First-principles data

According to PBEsol, Mg2AgAlSe4 [I-42m, tetragonal] has an elastic tensor component C33 of 63.93 GPa, an elastic tensor component C44 of 22.13 GPa, a VRH Poisson's ratio of 0.363, an isotropic aggregate VP of 4.276 km s⁻¹, a polycrystalline transverse sound velocity of 1.981 km s⁻¹ and a ΘD (elastic) of 226.9 K.
According to PET-OMat-S (machine-learned potential), ordered Ba0.5Sr1.5VO4 [Amm2, orthorhombic] has a shear modulus (VRH average) of 57.15 GPa, an E_VRH of 145.7 GPa, a max. Γ phonon freq. (computed cell) of 806.1 cm-1, an energy relative to the composition-weighted average of Sr2VO4 and Ba2VO4 in their I4/mmm forms of 13.73 meV/atom, a VRH Poisson's ratio of 0.275 and an isotropic aggregate VP of 5.947 km s⁻¹.
At the r2SCAN+SOC level, the (100) facet of TaZn8 [I4/mmm, tetragonal] (8.2 Å film) shows a density of states N(E) averaged over approximately EF ± 0.2 eV of 0.428 states/eV per atom.
According to vdW-DF3-opt1, a nanosheet of zirconium disulphide (ZrS2) [R-3m, rhombohedral] (1 layer) has a hole effective mass mh* harmonically averaged over directions of 0.249 m_0.
At the HSEsol level, As on the Ge site (As_Ge) (next to 3 Ge and 1 Sn) in ordered Sn0.6Ge0.4 [Cm, monoclinic] (1 in 12) shows a density of states N(E) averaged over approximately EF ± 0.4 eV of 0.090 states/eV per atom.
According to vdW-DF2, Nb on the Sn site (Nb_Sn) in pyrochlore lanthanum stannate (1 in 8) (remark: doubtful: it includes the strain energy of another functional's geometry) has a ΔE_sub of -3.3 eV.
At the r2SCAN level, the (010) facet of iron pernitride (FeN2) [Pnnm, orthorhombic] (11.4 Å film) shows a density of states N(E) averaged over approximately EF ± 0.2 eV of 0.440 states/eV per atom.
At the HISS level, the (010) facet of BaSrCrO4 [P2_1/m, monoclinic] (5.8 Å film) (remark: doubtful: it includes the strain energy of another functional's geometry) shows a surface energy per unit area of 0.5 J/m2.
At the HSEsol level, the (010) surface of LiAlSe2 [Pna21] (8.3 Å film) shows a theoretical energy gap of 3.9 eV. Measurements on bulk LiAlSe2 (Pna21) find a band gap of 3.6 eV (powder, optical band gap).
According to PET-OMat-S (machine-learned potential), Zn on the Ge site (Zn_Ge) in Co6SiGe2 [P-62m, hexagonal] (1 in 6) has a ΔE_sub of 0.6 eV.
According to mTASK, Re substituting for Ni (site 1 of 2) in SrNi4O8 [R-3m] (1 in 8) has a density of states N(E) averaged over approximately EF ± 0.4 eV of 0.204 states/eV per atom, a spin polarisation near the Fermi level of 36.02 %, a net magnetic moment of the simulation cell (spin only) of 6.985 μ_B and a largest local spin magnetic moment μ_spin of 1.761 μ_B.
At the PET-OMat-S (machine-learned potential) level, SrPd4Bi2 [P4_2/mnm, tetragonal] shows a formation enthalpy of -0.4 eV per atom.